First-principles data

[r2SCAN+D3] PbCu2O2 in C2/c: calculated energy band gap = 0.79 eV; vs measured: band gap 1.7 eV (powder, optical measurement)
[MS2] rutile MgF2 in P42/mnm: mean atomic volume = 10.8 Å³/atom; vs measured: volume 10.88 Å³/atom (diffraction)
[PBE] ZrCuRbS3 in Cmcm: mean atomic volume = 23.2 Å³/atom
[r2SCANh] ottemannite tin sesquisulfide in Pnma: mean atomic volume = 24.9 Å³/atom; vs measured: volume 23.34 Å³/atom (diffraction)